When NiAl (Pm-3m) is measured, the volume is 11.96 Å³/atom (diffraction). When β-NiAl is calculated with DFT (PBE), the mean atomic volume is 12.1 Å^3/atom.
We ran DFT (PBEsol) on TaMnB4 (space group P6_3mc, hexagonal) (FM spin arrangement) and found that its mean atomic volume is 8.7 Å^3/atom.
When Ni2AgCu3 (space group Pm, monoclinic) is calculated with EAM (force field), the mean atomic volume is 12.7 Å^3/atom.
We ran DFT (PBE) on WMo2 (space group Fmmm, orthorhombic) (under uniaxial strain of +2% in the [010] direction) and found that its mean atomic volume is 16.1 Å^3/atom.